Calculated properties

- tetragonal BaSiN<sub>2</sub> (I-42d): DFT-HSE06 computed E<sub>g</sub>^dir 3.624 eV [measured: BaSiN2 (Cmce): band gap = 4.1 eV (powder, diffuse reflectance)]
- trigonal In<sub>2</sub>ZrBr<sub>6</sub> (P-3m1): DD-RSH-CAM computed E<sub>g</sub>^dir 3.910 eV
- LiCu3TiTe4 (P-43m), +1.5% biaxial strain in the (111) plane: HSEsol+SOC computed E<sub>g</sub>^dir 2.087 eV, strain energy 2.040 meV per atom, average in-plane stress (tensile positive) 0.887 GPa
- monoclinic ZrGeO<sub>4</sub> (C2/m): DD-r2SCANH computed E<sub>g</sub>^dir 7.178 eV
- hexagonal SrCaNI (P-6m2): DFT (LDA) computed E<sub>g</sub>^dir 2.126 eV
- monoclinic CsKPdO<sub>2</sub> (C2/m), keeping the KRbPdO<sub>2</sub> lattice: DFT-PBEsol computed E<sub>g</sub>^dir 1.466 eV
- cubic RbSrIrH<sub>6</sub> (F-43m): mBEEF computed E<sub>g</sub>^dir 3.635 eV
- tetragonal Cs<sub>4</sub>Li<sub>4</sub>PoTe<sub>3</sub> (I4mm): DD-r2SCANH computed E<sub>g</sub>^dir 3.780 eV